Computed values

compound & space group & case & method & remark & result & measured \\
\hline
ordered Cd₀.₈Hg₀.₂Se₀.₄Te₀.₆ & Imm2, No. 44 & - & PBEsol & doubtful: the gap is so narrow that the bands may be crossed or inverted & calculated minimum direct band gap 0.098 eV & - \\
Li₃SbSe₂Te₂ & Cmm2, No. 35 & - & HISS & - & electron effective mass m* 0.48 m0 & - \\
ordered LiSrP₀.₅Sb₀.₅ & P6̄m2, No. 187 & - & r²SCAN & - & E_form -1.11 eV atom⁻¹ & - \\
MgCd2Zn3S6 & P3m1 & - & MACE-MPA-0 (machine-learned potential) & - & E_form -0.83 eV atom⁻¹ & - \\
LaZn₃Si & Fmm2, No. 42 & - & r2SCAN+SOC & - & V/N 18.7 A^3/atom & - \\
KNO₃ & R3m, No. 160 & - & optB86b-vdW & doubtful: it relaxed to a cell whose proportions differ from the given one's by over 8% & V/N 14.6 A^3/atom & volume 15.92 Å³/atom (diffraction) \\
ordered Sr₀.₅Ca₀.₅Cd & Amm2, No. 38 & keeping the SrCaAg₂ lattice & LDA & - & electronic DOS in a window of about ±0.2 eV centered on the Fermi energy 0.882 states/eV per atom; average Fermi velocity 3.745 10⁵ m/s & - \\
NaZnTeH & R-3m & - & optB86b-vdW & - & E_form -0.44 eV atom⁻¹ & - \\
BaCd₂O₃ & Immm, No. 71 & - & r²SCAN & doubtful & orientationally averaged effective hole mass (harmonic average) 0.869 m0 & - \\
Sc₂PBi & P6₃/mmc, No. 194 & - & r2SCAN+SOC & - & V/N 22.6 A^3/atom & - \\
CuAu-ordered Ga₀.₅Al₀.₅N & - & +3.38% shear deformation between [100] and [001] & r²SCAN & doubtful: two programs disagree under PBEsol & c-axis lattice thermal conductivity at 300 K 118.7 W m⁻¹ K⁻¹ & - \\
MoRe8 & I4/mmm & - & r²SCAN & - & V/N 14.9 A^3/atom & - \\